Simulation summary

orthorhombic In2Ga3P2As3 (#44) (-4.5% strain along the [001] axis, no transverse cell relaxation) was studied in DFT (LDA), where its hole mass (harmonic mean over directions) equals 0.090 m_e.

Within DFT-PBE, TmRe2Fe10 (Immm) is found to have a lattice constant a of 4.685 Å, a lattice constant b of 8.414 Å and a lattice constant c of 8.571 Å.

Within DFT-PBE, orthorhombic In2AlN3 (#44) is found to have a volume of 14.2 Å³/atom.

monoclinic NaAgLi2H8N4 (#5) (uniaxial strain ∥ [001]: +1.2%) was studied in vdW-DF2, where its electron effective mass equals 0.56 m_e.

Within vdW-DF-C09, 1T-titanium diselenide (at p = 4 GPa) is found to have a lowest optical phonon at the zone centre (negative if imaginary) of 143.6 cm⁻¹.

tetragonal CsCu4S3 (#123) (lattice parameters set to RbCu4S3 values) was studied in DFT (r2SCAN), where its mean distance to the nearest neighbour equals 2.447 Å and its mean distance from the Cs site to its 20 nearest neighbours equals 3.708 Å.

Within EAM (force field), orthorhombic CuCoPtNi (#47) is found to have a volume of 11.7 Å³/atom.

alpha-V2O5 (Pmmn) (+1% biaxial strain in the (100) plane) was studied in RPBE, where its electron effective mass equals 2.79 m_e.

Within DFT (LDA), Ge2Sn2Se3S (I4/mmm) (at 1 GPa) is found to have a volume of 22.5 Å³/atom.

rhombohedral Bi2FeAlO6 (#146) ((0001) biaxial strain, ε = -0.75%) was studied in DFT-PBE, where its magnetic moment equals 0.50 μB/atom.

monoclinic TaNb2P3 (#8) was studied in DFT-PBE, where its density of states within about 0.2 eV of the Fermi level equals 0.226 states/eV per atom.

hexagonal ZrCo6Ge4Si2 (#187) was studied in AM05, where its volume equals 12.4 Å³/atom.

Within DFT (r2SCAN), Ru2NiGe2Si (P3m1) is found to have a volume of 13.1 Å³/atom.

HgPbSSe (P3m1) was studied in DFT-PBEsol, where its calculated band gap equals 0.31 eV.

Within DFT (LDA), trigonal Pb2In2Se5 (#164) (remark: without LO-TO splitting) is found to have a highest zone-center phonon of 189 cm-1.

In8TeSSe6 (R3m) was studied in HSE06@PBE, where its calculated band gap equals 0.90 eV.

Ca2In (Pnma) was studied in DFT-PBEsol, where its volume equals 30.8 Å³/atom. In the lab, Ca2In (Pnma) shows a volume of 32.53 Å³/atom (diffraction).

RuWN2 (P3m1) was studied in DFT (r2SCAN), where its density of states within about 0.2 eV of the Fermi level equals 0.591 states/eV per atom and its mean Fermi velocity equals 3.700 10⁵ m/s.

tetragonal In2GaAlP4 (#115) was studied in PET-OMat-S+D3(BJ) (machine-learned potential), where its bulk modulus equals 74 GPa.

monoclinic Ge5Si9 (#5) ((001) biaxial strain, ε = +0.8%) was studied in PW91, where its calculated smallest direct gap equals 0.904 eV.

Within HSE06@PBE, monoclinic Ga3PAs2 (#8) (uniaxial strain ∥ [010]: +2%) is found to have a calculated band gap of 1.18 eV.

Within DFT (LDA), monoclinic InGaAl2O6 (#8) ((001) biaxial strain, ε = -0.5%) is found to have an electron effective mass of 0.30 m_e.

tetragonal HfZr3S8 (#121) (at p = 1.5 GPa) was studied in revPBE, where its hole mass (harmonic mean over directions) equals 0.455 m_e.

Within SevenNet-0 (machine-learned potential), hexagonal Ta2CO (#187) is found to have a shear modulus (Hill average) of 53.11 GPa, a Young's modulus (Hill average) of 148.1 GPa, an elastic constant C11 of 288.8 GPa, an elastic constant C12 of 139.4 GPa, an elastic constant C13 of 256.4 GPa and an elastic constant C33 of 490.8 GPa.